Calculated properties

crystal & symmetry & case & theory & remark & result & experiment \\
\hline
monoclinic calcium metaplumbate (CaPbO$_3$) & #12 & - & MACE-MPA-0+D3(BJ) (machine-learned potential) & - & formation energy per atom -1.95 eV atom⁻¹ & - \\
trigonal VTa$_5$CN$_5$ & #156 & - & LDA & - & near-Fermi-level density of states (DOS, window half-width ≈ 0.4 eV) 0.300 states/eV per atom & - \\
trigonal zinc sulfide (ZnS) & #156 & biaxial ε$_∥$ = +2.4%, (0001) plane & PBEsol & - & ε(0) 9.4 & unstrained ZnS (ZnS type): static permittivity 8.3 \\
monoclinic AlGa$_3$N$_3$Sb & #8 & biaxial ε$_∥$ = +1.2%, (001) plane & BEEF-vdW & - & near-Fermi-level density of states (DOS, window half-width ≈ 0.2 eV) 0.050 states/eV per atom; elastic strain energy 1.998 meV per atom; average in-plane stress (tensile positive) 1.758 GPa & - \\
TaAu4 & C2/m & - & r2SCAN & - & atomic volume 17.3 Å^3/atom & - \\
orthorhombic CuNaSe & #63 & P = 4 GPa & r²SCAN+D3(BJ)-ATM & - & atomic volume 18.8 Å^3/atom & CuNaSe (P4/nmm) at ambient pressure: volume 19.11 Å³/atom (diffraction) \\
tetragonal Bi$_2$LaO$_4$Br & #123 & uniaxial strain ε = -0.8% along [100] & r²SCAN+D3(BJ)-ATM & - & elastic strain energy 0.438 meV per atom; uniaxial stress σ (positive in tension) -0.951 GPa & - \\
elpasolite CLYC & #225 & - & HSE06 & - & calculated energy band gap 6.42 eV & band gap 7.5 eV (estimate from optical spectroscopy) \\
orthorhombic HgZn$_2$LaSi & #42 & - & r2SCAN & - & near-Fermi-level density of states (DOS, window half-width ≈ 0.4 eV) 0.270 states/eV per atom; largest normal-mode wavenumber at the simulation cell's Brillouin-zone center 300.2 cm^-1; enthalpy of mixing ΔH$_{mix}$ from the I4mm end members LaZn$_3$Si and LaHg$_3$Si -17.59 meV per atom & - \\
Ag2AuIn & F-43m & - & WC & doubtful & mean Fermi speed 13.37 10⁵ m/s & - \\
rhombohedral AuBa$_2$O$_2$I & #166 & - & optPBE-vdW & doubtful & m$_h$* (harmonic average over directions) 4.604 m₀ & - \\
tetragonal CuSr$_2$N$_2$ & #139 & - & PET-MAD-S 1.6 (machine-learned potential) & - & VRH shear modulus G 38.45 GPa; Hill-averaged Young's modulus 98.65 GPa; elastic stiffness constant C$_{11}$ 123.0 GPa; elastic stiffness constant C$_{12}$ 51.41 GPa; elastic stiffness constant C$_{13}$ 40.69 GPa; elastic stiffness constant C$_{33}$ 174.2 GPa & - \\
tetragonal VGeSb & #107 & - & HSEsol & - & atomic volume 16.2 Å^3/atom & - \\
LiAgGeO3 & P212121 & - & r²SCAN+D3(BJ) & - & formation energy per atom -1.53 eV atom⁻¹ & - \\
tetragonal ordered BaS$_{0.25}$Se$_{0.75}$ & #123 & - & r2SCAN & - & atomic volume 35.8 Å^3/atom & - \\
monoclinic ordered Ga$_{0.5}$Al$_{0.5}$N & #10 & - & PET-MAD-S 1.6 (machine-learned potential) & - & formation energy per atom -0.83 eV atom⁻¹ & - \\